First-principles data

TiNbRh2Cu (Ama2, #40) (cell parameters taken from TiNbCo2Cu) was studied in GAM, where its density of states within about 0.4 eV of the Fermi level equals 0.784 states/eV per atom.

Within r²SCAN, SrNiPdSi (R3m) is found to have a volume of 19.8 Å³/atom.

FeNi3 (I4/mmm) (on the lattice of FePd3) was studied in HSEsol, where its density of states within about 0.2 eV of the Fermi level equals 0.341 states/eV per atom, its spin polarisation near the Fermi level equals -29.49 % and its largest spin moment on one atom equals 3.588 μB. In experiments on unstrained FeNi3 (Pm-3m), the ordered moment is 2.97 μB (for Fe, neutron diffraction).

PbCuO2 (Cmmm, #65) was studied in N12, where its density of states within about 0.2 eV of the Fermi level equals 0.402 states/eV per atom.

Within r²SCAN, Lu2SSe2 (C2/m, #12) (C2/m configuration) is found to have a computed band gap of 1.79 eV.

FeIrAs (P-62m, #189) (cell parameters taken from FeCoAs) was studied in PBEsol+SOC, where its computed band gap equals 0.00 eV.

NbCuNi (Pma2, #28) was studied in DFT-LDA, where its density of states within about 0.4 eV of the Fermi level equals 1.323 states/eV per atom.

Within r²SCAN, Mn3Rh (P-4m2, #115) (sheared by +5.4% between the [001] and [110] axes) is found to have a magnetic moment of 0.00 μB/atom.

Within r²SCAN, Y2Re2CSi2 (C2/m) (at 12 GPa) is found to have a lattice constant a of 10.65 Å, a lattice constant b of 3.904 Å, a lattice constant c of 6.744 Å, a density of 9.177 g/cm³, a mean distance to the nearest neighbour of 2.247 Å and a shortest distance from Si to its first shell of neighbours of 2.412 Å.

Within GGA-PBEsol, CrZn3 (I4/mmm) is found to have a volume of 13.4 Å³/atom.

Within GGA-PBEsol, LiF2H (R-3m) (+1.5% biaxial strain in the (11-20) plane) is found to have a lattice constant c of 13.35 Å, a density of 2.209 g/cm³, a mean distance to the nearest neighbour of 1.368 Å, a shortest distance from F to its first shell of neighbours of 1.148 Å, a longest distance from F to its first shell of neighbours of 1.148 Å and a strain normal to the (11-20) plane of -1.003 %. In experiments on unstrained LiF2H (CsCl2I type, R-3m), a = 3.003, c = 13.186 Å. In experiments on unstrained LiF2H (R-3m), the density is 2.22 g/cm³.

Within HSE06+D3, Sb2AsS2 (C2/m, #12) (biaxially strained by +4.5% in the (100) plane) is found to have a computed smallest direct gap of 0.864 eV, an energy relative to the unstrained cell of 22.07 meV/atom and a mean in-plane stress, positive in tension of 3.111 GPa.

Fe7Ir (P4/mmm, #123) was studied in HSE12 (remark: doubtful), where its volume equals 12.8 Å³/atom.

Within r²SCAN, Y8AlSb3Te4 (R-3m, #166) is found to have a volume of 29.6 Å³/atom.

Within SG4, NiCo2Ge2 (P4/mbm, #127) (external pressure of 10 GPa) is found to have a volume of 11.3 Å³/atom.

Within GGA-PBEsol, PdNi4Cu4In3 (P3m1, #156) (external pressure of 3 GPa) is found to have a computed band gap of 0.00 eV.